Al (space group R-3m) | r²SCAN | N(E) within ~0.4 eV of E_F 0.203 states/eV per atom
monoclinic Si₂CGe (space group Cm), -1.2% uniaxial strain along [100] | LDA | N(E) within ~0.4 eV of E_F 0.131 states/eV per atom | strain energy E_s 1.485 meV atom⁻¹ | stress along the uniaxial loading direction (positive for tension) -2.699 GPa
Ni2Ge (space group Pnma), -2.25% biaxial strain in the (001) plane, other dimensions held | PBE | N(E) within ~0.4 eV of E_F 0.474 states/eV per atom | strain energy E_s 15.39 meV atom⁻¹ | mean in-plane normal stress in the tension-positive convention -9.142 GPa
monoclinic HfTi₂Nb₃N₆ (space group C2/m), -2% uniaxial strain along [001] | PBEsol | N(E) within ~0.4 eV of E_F 0.417 states/eV per atom | strain energy E_s 4.975 meV atom⁻¹ | stress along the uniaxial loading direction (positive for tension) -7.736 GPa
trigonal ordered SnSe₀.₂₅Te₁.₇₅ (space group P3m1) | rev-vdW-DF2 | N(E) within ~0.4 eV of E_F 0.557 states/eV per atom
filled skutterudite LaFe₄P₁₂, +1% biaxial strain in the (001) plane | PBEsol (remark: doubtful) | N(E) within ~0.4 eV of E_F 0.295 states/eV per atom
trigonal Ga₄Al₂N₃As₃ (space group P3m1), -1% biaxial strain in the (0001) plane | PBEsol | N(E) within ~0.4 eV of E_F 0.105 states/eV per atom | strain energy E_s 1.910 meV atom⁻¹ | mean in-plane normal stress in the tension-positive convention -1.735 GPa
tetragonal La₄PbSb₂ (space group I-42d), +1.6% biaxial strain in the (001) plane | PBE (remark: doubtful: the average over energy may be far from the value at the Fermi level itself, and can even change the other way) | N(E) within ~0.4 eV of E_F 0.885 states/eV per atom
tetragonal La₂NiTi₃O₁₀ (space group I-4m2) | PBEsol | N(E) within ~0.4 eV of E_F 0.168 states/eV per atom
monoclinic Hf₃C₂N (space group C2/m), +0.75% biaxial strain in the (010) plane | r²SCAN | N(E) within ~0.4 eV of E_F 0.177 states/eV per atom | strain energy E_s 2.476 meV atom⁻¹ | mean in-plane normal stress in the tension-positive convention 4.458 GPa
monoclinic V₂TaNbO₈ (space group Pm), spins alternating (010) planes | vdW-DF-C09 | N(E) within ~0.4 eV of E_F 0.589 states/eV per atom | largest single-site spin moment (m_max) 1.143 μ_B
trigonal ordered Bi₂Se₀.₇₅S₀.₂₅ (space group P3m1), +2.4% uniaxial strain along [0001] | MS2 | N(E) within ~0.4 eV of E_F 0.397 states/eV per atom
orthorhombic HfZrNb₂O₈ (space group Pmm2) | LDA (remark: doubtful) | N(E) within ~0.4 eV of E_F 0.516 states/eV per atom
kagome LuMn₆Sn₆, +2% biaxial strain in the (0001) plane, other dimensions held | PBE | N(E) within ~0.4 eV of E_F 0.610 states/eV per atom | spin polarisation of the electronic states near the Fermi level -17.88 % | largest single-site spin moment (m_max) 2.314 μ_B | strain energy E_s 11.48 meV atom⁻¹ | mean in-plane normal stress in the tension-positive convention 5.057 GPa; vs lab value: unstrained LuMn6Sn6 (P6/mmm): ordered moment = 2.15 μB (for Mn, 2 K, neutron diffraction)
trigonal HfZr₃V₂N₆ (space group P-3m1) | PBEsol (remark: doubtful) | N(E) within ~0.4 eV of E_F 0.627 states/eV per atom
hexagonal rhenium sulfide selenide (ReSeS) (space group P-6m2), on the lattice of WSeS | LDA | N(E) within ~0.4 eV of E_F 0.789 states/eV per atom | largest single-site spin moment (m_max) 0.001 μ_B
Ti2Mo2S3Se5 (space group P3m1), on the lattice of W2Mo2S3Se5 | PBE+D3(BJ) | N(E) within ~0.4 eV of E_F 0.299 states/eV per atom
LaIn6 (space group P4/nbm), -1.5% uniaxial strain along [100] | PBEsol | N(E) within ~0.4 eV of E_F 0.274 states/eV per atom | stress along the uniaxial loading direction (positive for tension) -1.435 GPa
Ga6PNAs3Sb (space group Cm) | r²SCAN | N(E) within ~0.4 eV of E_F 0.066 states/eV per atom
monoclinic WReS₄ (space group P2₁/m), at 3 GPa | LDA | N(E) within ~0.4 eV of E_F 0.335 states/eV per atom
tetragonal iron (Fe) (space group I4/mmm), +2% biaxial strain in the (001) plane, other dimensions held | SCAN | N(E) within ~0.4 eV of E_F 1.166 states/eV per atom | largest single-site spin moment (m_max) 2.486 μ_B; vs lab value: unstrained Fe (γ, Fm-3m): ordered moment = 0.7 μB (for Fe, neutron diffraction)
MgCo6Ga6 (space group P6/mmm) | r²SCAN | N(E) within ~0.4 eV of E_F 0.527 states/eV per atom | spin polarisation of the electronic states near the Fermi level -46.65 % | largest single-site spin moment (m_max) 1.641 μ_B
monoclinic Ta₅NbRu₆ (space group C2/m) | PBEsol | N(E) within ~0.4 eV of E_F 0.849 states/eV per atom
tetragonal CsKNO₈I (space group I-4m2), +2.4% uniaxial strain along [110], other dimensions held | PBE (remark: doubtful: the average over energy may be far from the value at the Fermi level itself, and can even change the other way) | N(E) within ~0.4 eV of E_F 0.639 states/eV per atom
CuAl5 (space group P-3m1), -3% uniaxial strain along [0001] | r²SCAN | N(E) within ~0.4 eV of E_F 0.332 states/eV per atom | strain energy E_s 4.255 meV atom⁻¹ | stress along the uniaxial loading direction (positive for tension) -1.919 GPa
trigonal Ti₂Mo₅CrN₈ (space group P3m1) | PBE | N(E) within ~0.4 eV of E_F 0.545 states/eV per atom
AgS4I (space group I41/a) | PBEsol | N(E) within ~0.4 eV of E_F 0.630 states/eV per atom
monoclinic Fe₇Co₅Ni₂ (space group P2/m), -1% biaxial strain in the (001) plane | PBEsol | N(E) within ~0.4 eV of E_F 1.008 states/eV per atom | spin polarisation of the electronic states near the Fermi level -69.47 % | largest single-site spin moment (m_max) 2.688 μ_B | strain energy E_s 1.879 meV atom⁻¹ | mean in-plane normal stress in the tension-positive convention -2.444 GPa
monoclinic WMo₂VS₈ (space group Pm) | PBE+D3(BJ) | N(E) within ~0.4 eV of E_F 0.396 states/eV per atom
tetragonal Fe₆Co₆PtNi (space group P4mm), at 4 GPa | PBEsol | N(E) within ~0.4 eV of E_F 0.912 states/eV per atom | spin polarisation of the electronic states near the Fermi level -60.45 % | largest single-site spin moment (m_max) 2.735 μ_B
hexagonal MgCo₆Ge₆ (space group P6/mmm) | r²SCAN | N(E) within ~0.4 eV of E_F 0.488 states/eV per atom
hexagonal KCo₂In₉ (space group P6/mmm), at 2 GPa | r²SCAN | N(E) within ~0.4 eV of E_F 0.269 states/eV per atom